[r2SCAN+U+rVV10] Li7Fe2O2Cl9 (space group Immm): formation energy from the elements = -1.9 eV per atom
[DFT-PBE] V₂CrC₃ (space group P6₃/mmc): formation energy from the elements = -0.3 eV per atom
[DFT (r2SCAN)] ordered Hf₀.₅Zr₀.₅O₂ (space group Cmmm): formation energy from the elements = -3.7 eV per atom
[DFT (r2SCAN)] V2FeNiP2 (space group Pmc21): formation energy from the elements = -0.8 eV per atom
[r2SCAN+rVV10] Sr₄FeO₅ (space group Pmmm): formation energy from the elements = -2.7 eV per atom
[DFT (r2SCAN)] Ba2MnCrO6 (space group R-3m): formation energy from the elements = -2.6 eV per atom
[r2SCAN+rVV10] AuMo₂S₄Br (space group Pmc2₁): formation energy from the elements = -0.7 eV per atom
[r2SCAN+U] nickel chloride (NiCl₂) (space group Pnnm): formation energy from the elements = -1.0 eV per atom [expt.: NiCl2 (R-3m): formation enthalpy -75.5 kcal/mol, or -1.09 eV/atom (298 K)]
[r2SCAN+U] MgFe(SO₄)₂ (space group C2/m): formation energy from the elements = -1.9 eV per atom
[r2SCAN+rVV10] Rb5Sc3Mo2Se10 (space group C2/m): formation energy from the elements = -1.4 eV per atom
[r2SCAN+rVV10] MgBi (space group P-3m1): formation energy from the elements = -0.2 eV per atom
[r2SCAN+rVV10] CsAg₅TeS₂ (space group P4/mmm): formation energy from the elements = -0.4 eV per atom
[DFT (r2SCAN)] Nb4C2N (space group P2/c): formation energy from the elements = -0.8 eV per atom
[r2SCAN+U+rVV10] vanadium(II) chloride (VCl₂) (space group Pbcm): formation energy from the elements = -1.5 eV per atom [expt.: VCl2 (P-3m1): formation enthalpy -452 kJ/mol (298 K)]
[r2SCAN+U] NaVWCl₆ (space group P312): formation energy from the elements = -1.4 eV per atom
[DFT-PBE] SmLuS₂F₂ (space group P6₃mc): formation energy from the elements = -2.9 eV per atom
[DFT (r2SCAN)] potassium osmate (K₂OsO₄) (space group P-62m): formation energy from the elements = -1.6 eV per atom
[r2SCAN+U] SrCrTeO₆ (space group C2): formation energy from the elements = -2.1 eV per atom
[r2SCAN+U] Ca₂FeO₄ (space group Pbca): formation energy from the elements = -2.5 eV per atom
[DFT (r2SCAN)] Sr₂Fe₃O₆I (space group Fmm2): formation energy from the elements = -2.1 eV per atom
[r2SCAN+U] MnFeGaO₄ (space group Cm): formation energy from the elements = -1.9 eV per atom
[DFT-PBE] Li3NbSe4 (space group P-43m): formation energy from the elements = -1.0 eV per atom
[DFT (r2SCAN)] Na2Nb3O6 (space group P-62m): formation energy from the elements = -2.5 eV per atom
[DFT (r2SCAN)] Pt₃Ga (space group I4/mmm): formation energy from the elements = -0.3 eV per atom [expt.: Pt3Ga (Pm-3m): formation enthalpy -0.428 eV/atom (powder, direct synthesis calorimetry at 1373 K)]